Computed values

1. SnV₂O₆ in C2/m: r2SCAN+U computed band gap 0.82 eV
2. Ca₃Bi₂O₇ in Cmc2₁: r2SCAN ħω_p,a 0.11 eV, b-axis plasma energy ħω_p 2.14 eV, plasma frequency for light polarized along c 2.94 eV
3. (001) AgGa(SO₄)₂ surface in C2/m: r2SCAN ionisation energy 6.01 eV
4. Ca3SnTe4 in P4/mmm: HSE06 computed smallest direct gap 1.00 eV, density ρ 4.78 g/cm³, formation energy with respect to competing phases 10 meV atom⁻¹
5. Sn₃Se₄ in R3̄m: optB86b-vdW formation energy -0.40 eV per atom
6. CsSmTe2 in P63/mmc: r2SCAN+rVV10 V/N 40.2 Å³/atom
7. SbSe₂ in C2/m: HSE06 with spin-orbit coupling E_inv (HSE06, negative for inverted bands) 1.30 eV, HSE06 band gap including spin–orbit coupling 1.03 eV, topological gap (HSE06) 0.00 eV
8. Ca₄ZrN₄ in P1̄: an optimally tuned hybrid with spin-orbit coupling computed band gap 2.29 eV
9. Zr4In5 in I4/mmm: r2SCAN, harmonic r2SCAN-calculated lowest optical vibrational frequency at Γ (minus sign for imaginary modes) 65 cm-1, ω_max(Γ) (r2SCAN, no LO-TO splitting) 182 cm-1, ω_min at cell-doubling q-points (r2SCAN, negative if imaginary) -32 cm-1, largest imaginary phonon frequency (r2SCAN, given as negative, 0 if none) -32 cm-1, ω_max (r2SCAN) 203 cm-1
10. NaAgGa₂O₄ in I4̄: r2SCAN largest principal value of the r2SCAN BTE lattice thermal conductivity tensor at 300 K 3.49 W/m-K
11. Nb₄N₅ in I4/m: r2SCAN, harmonic r2SCAN-calculated lowest optical vibrational frequency at Γ (minus sign for imaginary modes) 126 cm-1, ω_max(Γ) (r2SCAN, no LO-TO splitting) 650 cm-1, ω_min at cell-doubling q-points (r2SCAN, negative if imaginary) 95 cm-1, largest imaginary phonon frequency (r2SCAN, given as negative, 0 if none) 0 cm-1, ω_max (r2SCAN) 678 cm-1, average phonon frequency (r2SCAN) 376 cm-1
12. ZrTa₃N₆ in P2₁/m: r2SCAN formation energy -1.38 eV per atom
13. Be₄Te₃Se in P4̄m2: HSE06 computed smallest direct gap 2.60 eV
14. ZnBeTe2 in P-4m2: r2SCAN computed EP at the smallest direct gap 0.09 eV
15. (114) Al₂TeSe₂ surface in I4₁md: r2SCAN+rVV10 (remark: perhaps lowered by a distortion) surface formation energy 0.71 J/m2
16. (310) Mo₂MnB₂ surface in P4/mbm: r2SCAN work function 4.29 eV
17. (112̄) GaV₃O₉ surface in C2/c: r2SCAN (remark: perhaps lowered by a distortion) surface formation energy 0.80 J/m2
18. Sc3HfN4 in Cmmm: r2SCAN density ρ 6.73 g/cm³, formation energy with respect to competing phases -4 meV atom⁻¹, atomization energy per atom 6.89 eV per atom, electronic DOS g(EF) 0.15 per eV per atom
19. BaSrCoN₂ in C2/m: r2SCAN density ρ 5.43 g/cm³, formation energy with respect to competing phases 90 meV atom⁻¹, atomization energy per atom 4.18 eV per atom
20. Ca₅Si₂Bi in I4/mcm: r2SCAN computed band gap 0.00 eV
21. HgGeTe in Imm2: r2SCAN+rVV10 incompressibility 44 GPa
22. Hf₃CSb in Cmcm: r2SCAN V/N 18.0 Å³/atom
23. Ag₂CdSiS₄ in I4̄2m: Boltzmann equation in r2SCAN relative coherence contribution to the lattice thermal conductivity at 300 K (BTE, r2SCAN) 25.89 %, anisotropy factor κ_lat(max)/κ_lat(min) at T = 300 K from the BTE with the r2SCAN meta-GGA 1.36, lowest directional κL at 300 K (r2SCAN, phonon BTE) 0.49 W/m-K, r2SCAN Boltzmann-equation mean phonon linewidth relative to frequency at 300 K 6.44 %, directionally averaged lattice thermal conductivity κL at 300 K from the r2SCAN phonon BTE 0.61 W/m-K
24. Mg₃ZnTe₄ in P4̄3m: HSE06 computed smallest direct gap 2.76 eV, computed SOC-corrected band gap 2.47 eV, density ρ 4.14 g/cm³, formation energy with respect to competing phases 12 meV atom⁻¹
25. (211) L12 Ni₃Ge surface: r2SCAN surface formation energy 2.12 J/m2
26. Al₅Sb₃Te₃ in Pmm2: r2SCANh computed smallest direct gap 1.73 eV, computed SOC-corrected band gap 1.60 eV, density ρ 4.31 g/cm³, formation energy with respect to competing phases 11 meV atom⁻¹
27. Ti₃SnO₈ in P2/m: HSE06 magnetic moment 0.00 μ_B/atom
28. Ba₁₀Bi₇Nb₃O₃₀ in P1̄: r2SCAN+rVV10 formation energy -2.49 eV per atom
29. baddeleyite-type NbON in P21/c: r2SCAN density ρ 6.34 g/cm³, formation energy with respect to competing phases -68 meV atom⁻¹, atomization energy per atom 6.66 eV per atom
30. TbPd₂Si₂ in I4/mmm: r2SCAN V/N 17.0 Å³/atom [measured: volume = 16.34 Å³/atom (diffraction)]
31. Ca₅Ga₆O₁₄ in Cmc2₁: r2SCAN elastic shear modulus 41 GPa, E 109 GPa
32. ZrCuGe₂ in P4/nmm: r2SCAN formation energy -0.51 eV per atom